Simulation summary

In₂Cu₂NiAuTi₂ (P4̄m2) (on the lattice of Zr2AuNiCu2In2) was studied in HSE12s+SOC, where its calculated electronic band gap equals 0.0 eV.
Ta3SnSi (Cmmm) was studied in DFT-PBEsol, where its calculated electronic band gap equals 0.0 eV.
Within mBEEF, CuScS₂ (R3̄m) is found to have a calculated electronic band gap of 1.8 eV. Measurements on CuScS2 (P3m1) find a band gap of 2.05 eV (powder, diffuse reflection spectroscopy).
Zn₄FeMn (Immm) was studied in DFT-HSE06, where its calculated electronic band gap equals 0.0 eV.
Within evGW@r2SCAN, HgI (I4/mmm) is found to have a calculated electronic band gap of 3.3 eV. In the lab, HgI (I4/mmm) shows a band gap of 2.37 eV (at 300 K, by optical absorption, on a single crystal).
Within DD-r2SCANH, Au₃AlO₆ (C2/m) (+1% uniaxial strain along [010]) is found to have a calculated electronic band gap of 2.3 eV.
Within TM, C15 Cr₂Nb (-1% uniaxial strain along [110]) is found to have a calculated electronic band gap of 0.0 eV.
PNO₂F₆ (C2/m) (-2% biaxial strain in the (001) plane) was studied in B1WC, where its calculated electronic band gap equals 5.4 eV.
Within revTPSS, CoHfC₂ (P4/nmm) is found to have a calculated electronic band gap of 0.0 eV.
Sn₃Ge₂Si₃ (P3m1) (at 3 GPa) was studied in DFT-HSE06, where its calculated electronic band gap equals 0.0 eV.
Within DFT-PBEsol, GaCdZnLiSe₄ (I4̄) (+0.75% biaxial strain in the (110) plane) is found to have a calculated electronic band gap of 1.4 eV.
MgYRh2Si2 (P-3m1) was studied in DFT-HSE06, where its calculated electronic band gap equals 0.0 eV.